{"compound": "Ga3Al3As2Sb4", "space_group": "Cm, #8", "method": "PBE+D3(BJ)", "volume [Å³ per atom]": 27}
{"compound": "Au3Ag3Sn2", "space_group": "Pmm2, #25", "system": "-0.8% uniaxial strain parallel to [010]", "method": "DFT-PBEsol", "volume [Å³ per atom]": 19}
{"compound": "EuNi2Ge4", "space_group": "Fddd, #70", "method": "PBE+U", "volume [Å³ per atom]": 20}
{"compound": "K2WAgBr6", "space_group": "Fm-3m, #225", "system": "under 1 GPa", "method": "DFT-PBEsol", "volume [Å³ per atom]": 29}
{"compound": "wurtzite AlSb", "space_group": "P63mc", "method": "PBEsol+D3", "volume [Å³ per atom]": 29, "measured": "AlSb (F-43m): volume 28.86 Å³/atom (diffraction)"}
{"compound": "LiBiZr2O6", "space_group": "R3, #146", "method": "MACE-MPA-0 (machine-learned potential)", "volume [Å³ per atom]": 14}
{"compound": "Sr2OTe", "space_group": "R-3m, #166", "method": "SevenNet-0 (machine-learned potential)", "volume [Å³ per atom]": 27}
{"compound": "AuCo4AlS8", "space_group": "F-43m, #216", "system": "under 4 GPa", "method": "PET-OMat-S+D3(BJ) (machine-learned potential)", "volume [Å³ per atom]": 15}
{"compound": "Rb2SrPbBr6", "space_group": "P21/c, #14", "system": "-3.6% uniaxial strain parallel to [100]", "method": "DFT-PBE", "volume [Å³ per atom]": 39}
{"compound": "CoZnO2", "space_group": "P3m1, #156", "system": "-1% equibiaxial strain in (0001)", "method": "PET-OMat-S (machine-learned potential)", "remark": "not the ground state", "volume [Å³ per atom]": 12}
{"compound": "CaMg2Sb2", "space_group": "P-3m1, #164", "method": "WC", "volume [Å³ per atom]": 28, "measured": "volume 28.51 Å³/atom (diffraction)"}
{"compound": "HfZrS4", "space_group": "R-3m", "method": "PET-OMAD-S (machine-learned potential)", "volume [Å³ per atom]": 18}
{"compound": "Ti2VCN2", "space_group": "P-3m1, #164", "system": "-1.6% uniaxial strain parallel to [0001]", "method": "GFN1-xTB (tight binding)", "volume [Å³ per atom]": 9}
{"compound": "Rb2PbO3", "space_group": "Cmcm, #63", "system": "+1.6% uniaxial strain parallel to [100]", "method": "SevenNet-0 (machine-learned potential)", "volume [Å³ per atom]": 22, "measured": "unstrained Rb2PbO3 (Cmc21): volume 20.34 Å³/atom (diffraction)"}
{"compound": "InAlO3", "space_group": "R32, #155", "system": "-0.75% equibiaxial strain in (11-20)", "method": "MACE-MPA-0 (machine-learned potential)", "volume [Å³ per atom]": 11}
{"compound": "In2B2P3As", "space_group": "Pmm2", "system": "+1.5% biaxial strain in the (100) plane", "method": "DFT-PBEsol", "volume [Å³ per atom]": 18}
{"compound": "huntite-type LaFe3B4O12", "system": "-0.75% equibiaxial strain in (0001)", "method": "DFT (r2SCAN)", "remark": "not the ground state", "volume [Å³ per atom]": 10, "measured": "unstrained LaFe3B4O12 (R32): volume 10.09 Å³/atom (diffraction)"}
{"compound": "InGa2N3", "space_group": "P3m1", "method": "MACE-MPA-0 (machine-learned potential)", "volume [Å³ per atom]": 13}
{"compound": "FeCoNi", "space_group": "Amm2, #38", "method": "MACE-MPA-0 (machine-learned potential)", "volume [Å³ per atom]": 11}
{"compound": "Pb2HfTiO6", "space_group": "R3m, #160", "method": "MACE-MPA-0 (machine-learned potential)", "volume [Å³ per atom]": 14}
{"compound": "BAs", "space_group": "P63/mmc", "system": "+3% uniaxial strain along [11-20]", "method": "vdW-DF", "volume [Å³ per atom]": 21, "measured": "unstrained BAs (F-43m): volume 13.63 Å³/atom (diffraction)"}
{"compound": "hexagonal close-packed lanthanum", "system": "+1.6% equibiaxial strain in (0001)", "method": "BLYP", "volume [Å³ per atom]": 41, "measured": "unstrained La (Fm-3m): volume 37.03 Å³/atom (diffraction)"}
{"compound": "MgCd2Sn3O6", "space_group": "P3m1", "method": "DFT-PBE", "volume [Å³ per atom]": 18}
{"compound": "MgGeNSb", "space_group": "P3m1, #156", "method": "DFT-PBE", "volume [Å³ per atom]": 21}